Simulation summary

When Ca2CoO3 (space group P-3m1) is calculated with TASK, the magnetization M is 0.5 μB per atom.

When AgTeS (space group P1) is calculated with GGA-PBEsol (remark: doubtful), the ε(0) is 32.

When HgMg4S5 (space group I-4m2) is calculated with r2SCAN+D4, the ε(0) is 9.

We ran r²SCAN on CsScC2S6 (space group R-3) (on the lattice of CsAlC2S6) and found that its frequency of the lowest Γ-point optical mode (negative values denote imaginary frequencies) is -47.73 cm-1, its average high-frequency dielectric constant is 5.050 and its mean long-wavelength refractive index is 2.247.

When Cd2Zn3S3Se2 (space group R3m) is calculated with M08-SO, the calculated smallest valence-to-conduction band gap at the same k-point is 3.477 eV.

When Ga3BNP3 (space group Cm) is calculated with HSE, the E_form is -0.2 eV per atom.

We ran GGA-PBEsol on Gd2Ru3Pt (space group R-3m) and found that its calculated band gap is 0.0 eV.

We ran GGA-PBEsol on NaAgIn2S2Te2 (space group C2) (remark: without LO-TO splitting) and found that its highest-frequency Γ mode without LO–TO splitting is 302 cm-1.

We ran SevenNet-0 (machine-learned potential) on HfSiC2 (space group R3m) and found that its E_form is -0.2 eV per atom.

When TaMoN (space group P4/nmm) is calculated with r²SCAN, the lattice parameter a is 3.077 angstrom, the cell length c is 7.816 angstrom, the density is 13.06 g/cm³ and the mean nearest-neighbor separation is 2.192 angstrom. Experiment gives it a = 3.081, c = 7.8 Å (diffraction).

We ran MS0 on Sc3SbSe2 (space group Immm) (P = 0.5 GPa) and found that its average DOS within approximately ±0.2 eV of the Fermi level is 0.507 states/eV per atom.

When CdHg3Se2Te2 (space group Cmm2) is calculated with PET-OMat-S (machine-learned potential), the E_form is -0.3 eV per atom.

We ran r²SCAN on delafossite PdCoO2 (space group R-3m) (uniaxial [1-100] strain of -0.75%) and found that its calculated band gap is 0.0 eV. In experiments on unstrained PdCoO2 (R-3m), the band gap is 0 eV (a metal, no gap).

When CdSiN2 (space group I-4m2) is calculated with GGA-PBEsol, the E_form is 0.5 eV per atom.

When CuInGeS4 (space group I-4) is calculated with HSE, the calculated smallest valence-to-conduction band gap at the same k-point is 2.432 eV.

When Zn2SCl2 (space group P-3m1) is calculated with r2SCAN+D3(BJ) (remark: without LO-TO splitting), the highest-frequency Γ mode without LO–TO splitting is 299 cm-1.

When CsRbK2ZnSb2 (space group R3m) is calculated with DFT-LDA, the effective mass of electrons is 0.24 m0.

We ran PET-OMAD-S (machine-learned potential) on YSc2Rh3 (space group P4/mmm) and found that its frequency of the lowest Γ-point optical mode (negative values denote imaginary frequencies) is 80.40 cm-1.

We ran GGA-PBEsol on ScSbTe (space group P4/nmm) and found that its E_form is -0.8 eV per atom.

When hexagonal close-packed Al is calculated with HSE, the frequency of the lowest Γ-point optical mode (negative values denote imaginary frequencies) is 142.5 cm-1.

When Zn2YSi2 (space group P4/mmm) is calculated with r2SCAN-L, the V/N is 17 Å³/atom.

We ran HSE on K6S2Se (space group I4/mmm) and found that its calculated band gap is 3.2 eV.

When PbSO (space group P2_12_12) is calculated with rVV10, the calculated band gap is 0.0 eV.

When CsCuCl2 (space group P4/nmm) is calculated with r²SCAN, the E_form is -1.4 eV per atom.